Simulation summary

At the PBE+D3(BJ) level, MgB2Cl8 in P-3m1 (remark: doubtful) shows a directionally averaged hole effective mass (harmonic mean) of 3.226 mₑ.

At the PET-OMat-S+D3(BJ) (machine-learned potential) level, cubic Cl6Cs2GePb in Fm-3m shows a volume per atom of 32.7 Å³/atom.

According to SevenNet-l3i5 (machine-learned potential), orthorhombic Si4Ti2VW in Pmm2 (remark: doubtful: it relaxed to a cell whose proportions differ from the given one's by over 8%) has a Voigt–Reuss–Hill shear modulus of 72.84 GPa, a VRH-averaged elastic modulus E of 192.4 GPa, a Poisson's ratio (Voigt–Reuss–Hill average) of 0.321, a speed of sound (longitudinal, polycrystalline) of 6.559 km s⁻¹, a polycrystalline shear wave velocity of 3.367 km s⁻¹ and a θD from elastic constants of 462.5 K.

At the PBE+D3(BJ) level, 2H-tungsten(IV) selenide (+3% (0001) biaxial strain) shows a volume per atom of 20.8 Å³/atom. When unstrained WSe2 (P63/mmc) is measured, the volume is 20.26 Å³/atom (diffraction).

According to GFN1-xTB (tight binding), monoclinic ordered WS0.75Se1.25 in Cm (-1.5% (100) biaxial strain) has a volume per atom of 17.6 Å³/atom.

According to LDA, orthorhombic Al3CuNiRu in Cmcm has a volume per atom of 12.5 Å³/atom.

At the WC level, monoclinic Hg3Mg3S4Se2 in Cm shows a volume per atom of 20.2 Å³/atom.

According to LDA, tetragonal CaI2O2Sn in P4mm (at 2 GPa) has a volume per atom of 20.3 Å³/atom.

According to PBEsol, cubic KMgH3 (potassium magnesium hydride) in Pm-3m (+1.5% (001) biaxial strain, out-of-plane dimension fixed) has a strain energy of 1.056 meV per atom and a half-trace of the in-plane stress tensor (compression negative) of 1.289 GPa.

At the LAK level, tetragonal NbO2 (niobium(IV) oxide) in I41/a shows a calculated lowest direct bandgap of 1.025 eV.

At the rev-vdW-DF2 level, SnGeBi2Te5 in R3m (-2.4% biaxial strain in the (0001) plane) shows a strain along the (0001) plane normal of 2.290 %.

According to r²SCAN, AgInTe2 in I-42d has a calculated lowest direct bandgap of 0.531 eV. Experimentally, it has a smallest direct gap of 1.12 eV (300 K, absorption).

At the LDA level, tetragonal CuGaO2 (copper(I) gallium oxide) in I4mm (at 12 GPa) shows a calculated energy gap of 0.00 eV. Measurements on CuGaO2 (delafossite) at ambient pressure find an optical gap of 3.6 eV (direct absorption edge).

At the LDA level, monoclinic Fe7Ni in C2/m (-2% (001) biaxial strain) shows a magnetization M of 1.75 μ_B/atom.

At the PET-OMat-S (machine-learned potential) level, trigonal Mg3P2 (trimagnesium diphosphide) in P-3m1 (-1% (0001) biaxial strain) shows a volume per atom of 19.4 Å³/atom. Experimentally, unstrained Mg3P2 (Pn-3m) has a volume of 20.75 Å³/atom (diffraction).

At the PET-OMat-S (machine-learned potential) level, La2FeAlO6 in P4/mmm shows an elastic stiffness constant C44 of 115.0 GPa, a Poisson's ratio (Voigt–Reuss–Hill average) of 0.168, a speed of sound (longitudinal, polycrystalline) of 6.385 km s⁻¹, a polycrystalline shear wave velocity of 4.032 km s⁻¹ and a θD from elastic constants of 588.2 K.

At the r²SCAN level, rhombohedral elemental bismuth in R-3m shows a volume per atom of 36.6 Å³/atom. Experimentally, it has a volume of 35.38 Å³/atom (diffraction).

At the PBE level, B2 cobalt monoaluminide (at 6 GPa) shows a unit-cell edge length a of 2.821 Å, a density of 6.352 g cm⁻³, a mean nearest-neighbor separation of 2.443 Å, a d_min(Co–first shell) of 2.443 Å, a distance from cobalt to the furthest atom in its first coordination sphere of 2.443 Å and a ΔV/V0 of -3.080 %. Experimentally, CoAl (Pm-3m) at ambient pressure has a = 2.86 Å. Experimentally, CoAl (Pm-3m) at ambient pressure has a density of 6.04 g/cm³ (given as specific gravity).

According to RPBE, tetragonal ordered Ba0.5Sr0.5TiO3 in P4/mmm (uniaxial [100] strain of -1.2%) has a calculated lowest direct bandgap of 1.769 eV. In experiments on Ba0.5Sr0.5TiO3 (alloy, Pm-3m), the smallest direct gap is 3.96 eV (film, optical transmittance).

At the PBE level, monoclinic ordered Sn0.5Ge1.5SiN4 in Pm (uniaxial [100] strain of -0.75%) shows a unit-cell edge length a of 7.953 Å, a lattice parameter b of 3.103 Å, a c of 8.138 Å, a density of 4.777 g cm⁻³, a mean nearest-neighbor separation of 1.812 Å and a d_min(N–first shell) of 1.752 Å.

According to PBE, Heusler MnNi2Si has a magnetization M of 0.94 μ_B/atom.

At the PBE+D3(BJ) level, trigonal Cl6PbSi in P312 shows a calculated lowest direct bandgap of 3.590 eV.

At the rev-vdW-DF2 level, monoclinic F2Ge2O in C2/m (-1.5% (001) biaxial strain, out-of-plane dimension fixed) shows a calculated energy gap of 3.17 eV.

According to PBE, trigonal Al2NP in P3m1 has a bulk modulus B0 of 111 GPa.